PBE predicts that Zr2AsO2 in P6_3/mmc has a G-modulus of 71.9 GPa and a modulus of elasticity of 187 GPa. HSEsol predicts that Ba2SnBr3Cl3 in P2_12_12_1 has a ΔHf of -2.08 eV atom⁻¹. r2SCAN+D4 predicts that V2F7 in P2/c has an energy gain of the most stable altermagnetic configuration over the lowest non-altermagnetic one of 1.8 meV per magnetic atom, an average altermagnetic spin splitting of 0.014 eV and a maximal altermagnetic spin-splitting energy of 0.04 eV. r2SCAN+U predicts that Tl2CoPtF6 in P4/mmm has a volume per atom of 15.5 Å³/atom. r2SCANh predicts that HfW2O8 in C2 has a theoretical band gap of 4.22 eV. Experimentally, CsPrCdTe3 (Cmcm) has a volume of 38.59 Å³/atom (293 K, diffraction). r2SCAN+rVV10 gives CsPrCdTe3 in Cmcm a volume per atom of 38.7 Å³/atom. r2SCANh gives Ba2PbTiO6 in Amm2 a ΔHf of -2.65 eV atom⁻¹. r2SCAN gives Co3Be2B4 in P6/mmm a ΔHf of -0.20 eV atom⁻¹. r2SCAN predicts that Zr2TiNb6Cu in R-3m has a ΔHf of 0.08 eV atom⁻¹. r2SCAN+rVV10 predicts that GdBi2I4Br in P2_1/m (remark: the magnetic order is undecided) has a maximum atomic magnetic moment μ_max of 7.01 Bohr magnetons, a magnetic polarization J of 0.26 T and an energy change from FM to the most stable non-FM ordering of 0.0 meV per magnetic atom. HSE06 predicts that ordered LuI1.25Cl1.75 in C2 has a theoretical minimum direct band gap of 4.35 eV. HSE06 with spin-orbit coupling gives KSrBiF6 in P3 a theoretical band gap of 5.90 eV. r2SCAN+rVV10 predicts that Ru2Ge in Pnma has a total magnetic moment per atom of 0.00 μB per atom. r2SCAN predicts that KNOF2 in Pnma has a ΔHf of -1.46 eV atom⁻¹. LDA against the same mixture predicts that Ba3CeNiO6 in R-3c (compare: mixture) has a ΔE_LDA vs. competing-phase mixture of 75 meV atom⁻¹. In experiments on KCrO2 (R-3m), the volume is 11.97 Å³/atom (diffraction). PBE predicts that O3-type KCrO2 has a volume per atom of 12.2 Å³/atom.